Q: What does GGA-PBE give for orthorhombic CaTiO3 (001) (film thickness 5.3 Å)?
A: The ionization potential is 6.0 eV.

Task: estimate the GGA-PBE result for zincblende BP (110) (film thickness 16.1 Å).
Answer: ionization potential 5.5 eV

Task: estimate the GGA-PBE result for an ultrathin sheet of Sb3Ga3Se6TeS2 (remark: doubtful).
Answer: ionization potential 4.9 eV

Task: estimate the HSE result for an ultrathin sheet of BiSbSe3 (R3m) (3 ML) (remark: doubtful).
Answer: ionization potential 5.6 eV

Q: What does HSE06@PBE give for the (100) surface of matlockite PbFCl (P4/nmm) (10.0 Å film)?
A: The ionization potential is 6.9 eV.

Task: estimate the GGA-PBE result for a thin (001)-oriented layer of ZrO2 (ca. 8 Å thick, outermost zirconium exchanged for hafnium).
Answer: ionization potential 5.3 eV

Task: estimate the HSE result for wurtzite CuCl (11-20) (film thickness 5.6 Å).
Answer: ionization potential 6.7 eV

Task: estimate the HSE06@PBE result for the (100) surface of monoclinic GaAlO3 (C2/m) (17.5 Å film).
Answer: ionization potential 8.2 eV

Q: What does LDA give for an ultrathin sheet of Hf3S4Se2 (Cm) (layer number N = 1)?
A: The ionization potential is 6.0 eV.

Task: estimate the GGA-PBEsol result for MgZnHF3 (110) (Cmcm) (film thickness 4.5 Å).
Answer: ionization potential 8.0 eV

Q: What does HSE06@PBE give for an ultrathin sheet of Bi3Sb3SeS2Te6 (remark: doubtful)?
A: The ionization potential is 5.0 eV.

Task: estimate the GGA-PBEsol result for ordered MnS0.5Se0.5 (11-20) (P3m1) (film thickness 4.0 Å) (remark: not the ground state).
Answer: ionization potential 4.8 eV

Q: What does GGA-PBEsol give for the (11-20) surface of ZnSiN2 (P3m1) (6.1 Å film)?
A: The ionization potential is 5.4 eV.

Task: estimate the HSE06@PBE result for an ultrathin sheet of CdI2-type MgCl2 (4 ML).
Answer: ionization potential 9.0 eV

Task: estimate the PBE0@PBE result for the (110) surface of chalcopyrite AgGaS2 (I-42d) (10.0 Å film).
Answer: ionization potential 7.2 eV

Q: What does revPBE give for AgGaO2 (11-20) (P3m1) (film thickness 9.6 Å) (remark: doubtful: the cells may differ in a second way, such as a distortion that only some of them made, so their differences needn't come from the stated change)?
A: The ionization potential is 5.9 eV.

Task: estimate the HSE result for brookite TiO2 (010) (Pbca) (film thickness 13.9 Å).
Answer: ionization potential 8.8 eV
When TiO2 (anatase, I41/amd) is measured, the ionisation energy is 7.3 eV (valence band maximum relative to vacuum).

Task: estimate the LDA result for orthorhombic MgGeN2 (010) (Pna21) (film thickness 13.3 Å).
Answer: ionization potential 5.8 eV

Q: What does r²SCAN give for c-Na3SbS4 (001) (film thickness 17.8 Å)?
A: The ionization potential is 6.5 eV.

Q: What does HSE give for the (111) facet of cuprite (Cu2O) (film thickness 9.7 Å)?
A: The ionization potential is 5.7 eV.
In the lab, it shows an ionisation energy of 5.62 eV (cuprite, simple cubic, (111) face, 300 K, photoemission with 6 eV laser light).

Task: estimate the HSE06@PBE result for α-Al2O3 (0001) (film thickness 8.7 Å).
Answer: ionization potential 8.0 eV

Task: estimate the SCAN result for rocksalt YN (110) (film thickness 8.7 Å).
Answer: ionization potential 2.7 eV

Task: estimate the vdW-DF-cx result for an ultrathin sheet of MoO3-II (layer number N = 1).
Answer: ionization potential 8.4 eV
In experiments on MoO3 (Pnma), the ionisation energy is 9.5 eV.

Q: What does GGA-PBEsol give for ordered In0.5Ga0.5N (11-20) (P3m1) (film thickness 8.4 Å)?
A: The ionization potential is 5.5 eV.

Q: What does HSE give for B2NP (11-20) (R3m) (film thickness 5.8 Å)?
A: The ionization potential is 5.9 eV.

Task: estimate the GGA-PBEsol result for ordered InP0.5As0.25Sb0.25 (010) (Cm) (film thickness 6.4 Å).
Answer: ionization potential 5.0 eV

Q: What does PBE+D3(BJ) give for a sheet of WMoSe4 (Pmmn) (1 layer)?
A: The ionization potential is 5.2 eV.

Task: estimate the GGA-PBE result for neutral molybdenum on the tungsten site (site 1 of 2) in a sheet of W2MoS6 (27-site supercell).
Answer: ionization potential 5.7 eV

Task: estimate the r²SCAN+rVV10 result for an ultrathin sheet of 1T-SnSe2 (P-3m1) (2 ML).
Answer: ionization potential 6.3 eV

Q: What does GGA-PBEsol give for the (010) surface of AlBN2 (Pmc21) (10.0 Å film)?
A: The ionization potential is 5.3 eV.

Q: What does GGA-PBEsol give for Sr2N (11-20) (R-3m) (film thickness 7.6 Å)?
A: The ionization potential is 2.2 eV.

Q: What does PBEsol+D3(BJ) give for CdZn2S2Se (100) (I-4m2) (film thickness 5.9 Å)?
A: The ionization potential is 5.7 eV.